Compound, Space group, Case, experimental value, Functional, Remark, Result
orthorhombic WMo₃TiC₅, Amm2, -, -, PBEsol, -, density of states within about 0.2 eV of the Fermi level 0.478 states/eV per atom
rock-salt strontium oxide, Fm3̄m, -, "Debye temperature = 437.8 K (rock salt, 298 K, from elastic constants, Hill average of single-crystal elastic constants, ultrasonic pulse)", HSE06, -, elastic Debye temperature 439.4 K
tetragonal Bi₂OS₂, P4/nmm, (001)-plane biaxial strain: -1.5%, "Bi2OS2 (P4/nmm): optical gap = 0.99 eV (from a Tauc plot that assumes a direct transition, at an unstated temperature, by diffuse reflectance, on a powder)", DD-PBE0, -, calculated smallest direct gap 1.201 eV
orthorhombic BaSiOSe₂, P2₁2₁2₁, -, -, r2SCAN, -, transverse speed of sound in a polycrystal 1.964 km/s; elastic Debye temperature 220.8 K
rhombohedral TiMo₃, R3̄m, (112̄0)-plane biaxial strain: +3%, -, rVV10, -, calculated band gap 0.00 eV
trigonal MgHg₂F₆, P3̄1m, -, -, vdW-DF-cx, -, calculated band gap 1.65 eV
monoclinic Mo₂WMn₆Si₃, C2/m, -, -, AM05, -, density of states within about 0.4 eV of the Fermi level 0.592 states/eV per atom
Ga2Al4P5As, Cm, -, -, PET-OMAD-S+D3(BJ) (machine-learned potential), -, bulk modulus 84 GPa
Cd2Hg2SeTe3, P3m1, -, -, MACE-MPA-0 (machine-learned potential), without LO-TO splitting, top optical phonon 164 cm-1
hexagonal cesium dichlorobromide (CsBrCl₂), P6₃/mmc, (0001)-plane biaxial strain: +2%, -, HSE06, -, calculated band gap 4.03 eV
orthorhombic C₄H₁₆Cl₆N₂Pt, Immm, uniaxial strain ∥ [100]: -2.4%, -, GW (G₀W₀@r2SCAN), -, calculated band gap 4.97 eV
tetragonal CsRb₂RhO₄, I4̄m2, uniaxial strain ∥ [001]: -3%, -, mBEEF, -, largest spin moment on one atom 0.924 μB
tetragonal Ba₂SrRuSe₆, I4/m, -, -, mBEEF, -, net moment 0.00 μB/atom
monoclinic AuAlSnSe₄, C2, C2 atomic arrangement, -, B1WC, doubtful: it includes the strain energy of another functional's geometry, energy relative to the I-4 order 30.19 meV/atom
CrRh2Ni9, P4/mmm, -, -, MGGAC, -, density of states within about 0.4 eV of the Fermi level 1.051 states/eV per atom; spin polarisation near the Fermi level -34.78 %; largest spin moment on one atom 2.713 μB
tetragonal Rb₃AlF₆, I4/m, -, -, PBEsol, doubtful, hole mass (harmonic mean over directions) 7.578 m_e